Calculations on TaP in I4$_1$md, tetragonal with GGA-PBEsol (remark: doubtful) yield a C44 of 112.1 GPa, a ν$_{VRH}$ of 0.258, a longitudinal sound speed in the polycrystalline material of 5.846 km s⁻¹, a transverse sound velocity v$_t$ of the polycrystalline aggregate of 3.340 km s⁻¹ and a Debye temperature derived from elastic moduli of 443.6 K.

As measured, HfS2 (P-3m1) has a band gap of 2.06 eV (an indirect gap, at 20 K, by optical transmittance and thermoreflectance, on a single crystal). Calculations on CdI2-type HfS$_2$ ((0001) biaxial strain, ε$_∥$ = -1%) with HSE yield a computed widest band gap in the vicinity of the Fermi level of 1.591 eV and a computed HOMO-LUMO energy gap ΔE$_{HL}$ of 1.591 eV.

Calculations on Ta$_4$NbVN$_6$ in P3, trigonal with MACE-MPA-0 (machine-learned potential) yield an incompressibility of 243 GPa.

Calculations on a Fe-for-Ga substitution (FeGa) in ordered In$_{0.75}$Ga$_{0.25}$P in Amm2, orthorhombic (site fraction 1/4) with SevenNet-l3i5 (machine-learned potential) yield a substitution energy E$_{sub}$ of 1.1 eV.

With PBE+rVV10L, we obtain for O on a lattice site (OC) in a sheet of C (site fraction 1/32) a VBM depth below vacuum of 4.0 eV.

With PBEsol+D3(BJ), we obtain for the (010) surface plane of ordered Hg$_{0.25}$Zn$_{0.75}$S in Cm, monoclinic (5.9 Å slab) a conduction band minimum below the vacuum level of 3.5 eV.

Calculations on F substituting for N (next to 3 Ti and 3 Zr) in Zr2TiN3 in P-3m1 (8.33% F) with GGA-PBE yield a density of states within about 0.4 eV of the Fermi energy of 0.389 states/eV per atom.

With HSE06+D3(BJ), we obtain for ZrTiGe2O8 in Immm a computed VBM–CBM gap of 3.1 eV.